{"compound": "ThInPo", "space_group": "I4/mmm", "method": "DFT-PBEsol", "computed E_gap [eV]": 0.00}
{"compound": "rhombohedral perovskite BiAlO₃", "method": "DFT-HSE06", "computed E_gap [eV]": 4.07}
{"compound": "orthorhombic TbBS₃", "space_group": "Pna2₁", "method": "DFT-HSE06", "remark": "4f levels left out", "computed E_gap [eV]": 3.30}
{"compound": "cubic Li₂PdH₆", "space_group": "Fm3̄m", "method": "DFT-HSE06", "computed E_gap [eV]": 2.96}
{"compound": "2H-BaNiO3", "space_group": "P63/mmc", "method": "DFT-r2SCAN", "computed E_gap [eV]": 1.66}
{"compound": "orthorhombic SrSeF", "space_group": "Cmce", "method": "vdW-DF3-opt2", "computed E_gap [eV]": 0.67}
{"compound": "tetragonal Cd₂Ge₅Se₁₂", "space_group": "I4̄", "method": "r2SCAN+rVV10", "computed E_gap [eV]": 1.96}
{"compound": "tetragonal LiScO₂", "space_group": "I4₁/amd", "method": "evGW0", "computed E_gap [eV]": 7.25}
{"compound": "trigonal CuScS₂", "space_group": "P3m1", "method": "DFT-r2SCAN", "computed E_gap [eV]": 1.08, "measured": "band gap 2.05 eV (powder, diffuse reflection spectroscopy)"}
{"compound": "orthorhombic LaEuRu₆B₄", "space_group": "Pmmm", "method": "DFT-r2SCAN", "computed E_gap [eV]": 0.00}
{"compound": "Cs3Mg(PH2)2(PO4)", "space_group": "P-1", "method": "an optimally tuned hybrid with spin-orbit coupling", "computed E_gap [eV]": 4.72}
{"compound": "rhombohedral BiSF", "space_group": "R3̄m", "method": "DFT-HSE06", "computed E_gap [eV]": 1.93}